Computed values

Formula, Symmetry, Case, expt., Theory, Result
monoclinic Ag2CO3, -, -, -, hybrid DFT (HSE06), calculated smallest direct gap 2.824 eV
chalcopyrite ZnSiAs2, -, -2.4% equibiaxial strain in (110), "unstrained ZnSiAs2 (I-42d): smallest direct gap = 2.13 eV (300 K, A transition, electroreflectance)", hybrid DFT (HSE06), "calculated smallest direct gap 1.500 eV; energy relative to the unstrained cell 13.58 meV/atom; mean in-plane stress, positive in tension -4.117 GPa"
MgSnAs2O8, C2/m, on the lattice of MgSnP2O8, -, DFT (PBEsol), calculated smallest direct gap 1.800 eV
ordered Ge1.5Si1.5N4, #146, -, -, DFT (PBEsol), calculated smallest direct gap 2.999 eV
Na6Si2O7, #13, +2% equibiaxial strain in (001), -, DFT-LDA, calculated smallest direct gap 3.329 eV
C2H6Cd, #14, under 1 GPa, -, M08-SO, calculated smallest direct gap 6.834 eV
SnPb2SrTe3S, #6, cell parameters taken from CaPb2SnTe3S, -, Hartree-Fock, calculated smallest direct gap 5.016 eV
Nb2LiKS6, #146, -, -, hybrid DFT (HSE06), calculated smallest direct gap 2.023 eV
TiHfCd2O6, #146, uniaxial strain ∥ [0001]: +1.5%, -, hybrid DFT (HSE06), "calculated smallest direct gap 4.671 eV; energy relative to the unstrained cell 1.259 meV/atom; uniaxial stress, positive in tension 2.429 GPa"
chalcopyrite AgInS2, I-42d, -, band gap = 1.87 eV (300 K), DFT (PBEsol), calculated smallest direct gap 0.251 eV
C13H16Ru, #2, under 4 GPa, -, r2SCAN0, calculated smallest direct gap 5.175 eV
C10H10O2S2, #15, +0.75% equibiaxial strain in (010), -, DD-r2SCANH, calculated smallest direct gap 6.447 eV
HfSe3, #11, +1.5% axial strain along [010] at fixed cross-section, -, HSE06+D3, "calculated smallest direct gap 1.462 eV; energy relative to the unstrained cell 2.472 meV/atom; uniaxial stress, positive in tension 1.987 GPa"
MgGeAs2, #122, "(100) in-plane biaxial strain of +2.4%, no out-of-plane cell relaxation", -, DFT-LDA, calculated smallest direct gap 0.360 eV
RbBrCl2, #166, "(0001) in-plane biaxial strain of +2%, no out-of-plane cell relaxation", -, DFT-LDA, calculated smallest direct gap 2.580 eV
C10H9N3, #2, -, -, optB88-vdW, calculated smallest direct gap 2.689 eV
NbTlF8, #38, -, -, hybrid DFT (HSE06), calculated smallest direct gap 4.291 eV; median energy of the optical transitions 11.99 eV
ordered AlTe0.5Se0.5, #186, -, -, rev-vdW-DF2, calculated smallest direct gap 1.206 eV
Zn5Hg2S7, #119, -, -, hybrid DFT (HSE06), calculated smallest direct gap 1.744 eV; shear modulus (Hill average) 28.24 GPa; Young's modulus (Hill average) 74.70 GPa; elastic constant C11 114.3 GPa; elastic constant C12 35.03 GPa; elastic constant C13 59.24 GPa
C3H9ClSi, #11, under 4 GPa, -, HISS+SOC, calculated smallest direct gap 8.385 eV; hole mass (harmonic mean over directions) 1.407 m_e
HgPbBaO2I2, #8, -, -, GW (G0W0@r2SCAN), calculated smallest direct gap 3.902 eV
CuAuS, #63, -, -, hybrid DFT (HSE06), calculated smallest direct gap 1.333 eV
TaCsCl6, #12, -, -, hybrid DFT (HSE06), calculated smallest direct gap 4.135 eV
Hg3ZnS2Se2, Cmm2, -1% uniaxial strain along [100], -, hybrid DFT (HSE06), calculated smallest direct gap 0.635 eV